Calculated properties

Cu3Ba4Ge20 (Pm-3n, cubic) by AM05 → volume 22.1 Å³/atom [experiment: volume 22.53 Å³/atom (diffraction)]
chalcopyrite copper gallium telluride by optB88-vdW → volume 28.2 Å³/atom
α-ThSi2-type lanthanum disilicide by HSE06 → volume 21.7 Å³/atom
α-AgGaO2 (R-3m) by rev-vdW-DF2 → volume 12.2 Å³/atom [experiment: AgGaO2 (Pna21): volume 13.59 Å³/atom (293 K, diffraction)]
beta-germanium disulfide (P21/c, monoclinic) by OFR2 → volume 27.2 Å³/atom [experiment: volume 25.78 Å³/atom (diffraction)]
orthorhombic arsenic pentoxide by r²SCANh → volume 12.1 Å³/atom [experiment: volume 12.07 Å³/atom (diffraction)]
ZnDyCsTe3 (Cmcm, orthorhombic) by LDA → volume 33.1 Å³/atom [experiment: volume 35.46 Å³/atom (153 K, diffraction)]
boron suboxide (B6O) (R-3m, rhombohedral) by PBE0 → volume 7.3 Å³/atom [experiment: volume 7.37 Å³/atom (diffraction)]
NaGe3P3 (Pmc21, orthorhombic) by SCAN → volume 22.6 Å³/atom [experiment: volume 22.51 Å³/atom (93 K, diffraction)]
scandium aluminate perovskite by revPBE+D3 → volume 9.3 Å³/atom [experiment: volume 9.30 Å³/atom (293 K, diffraction)]
BaCrO4 (Pnma) by B3LYP → volume 16.2 Å³/atom [experiment: volume 15.38 Å³/atom (diffraction)]
α-zirconium monosilicide (Pnma, orthorhombic) by HSE06 → volume 17.5 Å³/atom [experiment: volume 17.41 Å³/atom (diffraction)]
YAg2 (I4/mmm) by r²SCAN0 → volume 21.2 Å³/atom
InPS4 (I-4, tetragonal) by r²SCAN0 → volume 24.7 Å³/atom [experiment: volume 23.87 Å³/atom (diffraction)]
tetragonal sodium thioantimonate by PBEsol → volume 22.6 Å³/atom [experiment: volume 23.39 Å³/atom (diffraction)]
α-BeCl2 (Ibam) by HSE06+D3 → volume 21.6 Å³/atom [experiment: volume 22.58 Å³/atom (diffraction)]